21R-carborundum, In_Si center (site 5 of 7), 3.57% In
functional: r²SCAN
cell length a: 3.093 Å
cell parameter along the c axis: 53.30 Å
mean dopant-site bond length (CN = 4): 2.118 Å
lattice volume change on a per-atom basis: 1.768 %

Cs₂PoAt₆ (No. 225), (111) face, 20.7 Å film
functional: GGA-PBEsol
remark: doubtful: the cell isn't fully relaxed
surface energy: 0.07 J m⁻²

Zr₂WCr₃ (No. 166)
functional: GGA-PBEsol
E_form: -0.05 eV per atom

ZrPt₈ (No. 139), (100) face, 8.4 Å film
functional: GGA-PBEsol
remark: doubtful
density of electronic states g(E) within roughly 0.2 eV on either side of the Fermi level: 1.225 states/eV per atom

zirconium monosulfide (ZrS) (No. 129)
functional: GGA-PBEsol
density of electronic states g(E) within roughly 0.4 eV on either side of the Fermi level: 0.578 states/eV per atom

lanthanum scandium oxide (LaScO₃) (No. 187)
functional: HISS
calculated VBM–CBM gap: 3.59 eV
measured: LaScO3 (Pnma): band gap = 6.0 eV (onset of optical conductivity)

MnRhP (No. 189)
functional: GGA-PBEsol
density of electronic states g(E) within roughly 0.4 eV on either side of the Fermi level: 0.535 states/eV per atom
spin polarization ratio near the Fermi energy: -45.17 %
maximum local spin moment: 3.085 Bohr magnetons

Fe₇B₃ (No. 186), neutral Cᵢ center, 40-atom cell, Fe-rich
functional: GGA-PBEsol
ΔE_f: 0.61 eV

lead disulfide (PbS₂) (No. 205), (110) face, 9.7 Å film
functional: r²SCAN
E_vac − E_VBM: 4.70 eV

FeAg₄Pd₂Cu₂ (No. 8)
functional: r²SCAN
magnetic moment: 0.41 μ_B/atom

ordered CuGaSe₁.₅Te₀.₅ (No. 5)
functional: GGA-PBEsol
calculated E_gap (HOMO-LUMO): 0.141 eV

Y₃PdZn₃Ge₂ (No. 157), neutral Zn_Ge center, 54-atom cell
functional: GGA-PBEsol
density of electronic states g(E) within roughly 0.4 eV on either side of the Fermi level: 0.448 states/eV per atom

Y₄PdCu₂Zn (No. 166)
functional: r2SCAN+rVV10
calculated VBM–CBM gap: 0.00 eV

ZrCrTa₂C₄ (No. 12)
functional: r2SCAN+rVV10
magnetic moment: 0.30 μ_B/atom

Ba₂MgAu₆Al (No. 166), Sr_Ba center, 1 in 6
functional: GGA-PBEsol
energy of substitution: 0.24 eV

VNi2Ga (Fm-3m), (110) surface, 6.1 Å film
functional: DFT-LDA
remark: doubtful: it includes the strain energy of another functional's geometry
surface energy: 2.44 J m⁻²

LiRaAgAs₂ (No. 22)
functional: HSE
atomic volume: 23.6 Å3/atom

CuGa₄AlO₈ (No. 216), neutral V_Ga center, 28-atom cell, from the pure elements
functional: r2SCAN+rVV10
remark: doubtful: a missing or small moment may come from starting with too little spin, or none
ΔE_f: 4.46 eV

MnCo₂CSn (No. 123), Pd_Co center, 1 in 12
functional: HSE
remark: doubtful: it includes the strain energy of another functional's geometry
energy of substitution: -0.31 eV

ordered In₀.₈Ga₀.₂As₀.₂Sb₀.₈ (No. 119), (100) face, 6.7 Å film
functional: GGA-PBEsol
surface energy: 0.50 J m⁻²

A15 V₃Ge (No. 223)
functional: r²SCAN
density of electronic states g(E) within roughly 0.4 eV on either side of the Fermi level: 1.196 states/eV per atom

C15 TiCo₂ (No. 227), Ge_Co center, 1 in 16
functional: HSE
density of electronic states g(E) within roughly 0.4 eV on either side of the Fermi level: 0.842 states/eV per atom

Rb₂PdO₂ (No. 36), (010) face, 22.3 Å film
functional: WC
calculated lowest direct band-gap energy E_dir: 0.913 eV

Y₃Sb₂Se (No. 164), (112̄0) face, 8.5 Å film
functional: HSE
work function Φ: 3.46 eV

Mg₅ZnGa₆ (No. 71)
functional: r²SCAN
density of electronic states g(E) within roughly 0.4 eV on either side of the Fermi level: 0.316 states/eV per atom

beta-USi2 (P6/mmm), (11-20) surface, 8.0 Å film
functional: PBEsol+SOC
work function Φ: 3.89 eV
measured: USi2 (phase not stated): work function = 3 eV (thermionic emission)

Hf₆N₅ (No. 12)
functional: AM05
density of electronic states g(E) within roughly 0.4 eV on either side of the Fermi level: 0.337 states/eV per atom

RbFeSe₂ (No. 15), neutral V_Fe center, 32-atom cell, from the pure elements
functional: GGA-PBEsol
ΔE_f: 2.26 eV

Rh2In3, (0001) film, about 11 Å thick, with Ga for the outermost In
functional: r²SCAN
density of electronic states g(E) within roughly 0.2 eV on either side of the Fermi level: 0.479 states/eV per atom

perite PbBiO₂Cl
functional: DFT-LDA
atomic volume: 18.4 Å3/atom
measured: volume = 19.49 Å³/atom (diffraction)

TlSe-type InGaSe2 (I4/mcm)
functional: GGA-PBEsol
density of electronic states g(E) within roughly 0.4 eV on either side of the Fermi level: 0.127 states/eV per atom

Ta₂CN (No. 36)
functional: r²SCAN
atomic volume: 11.1 Å3/atom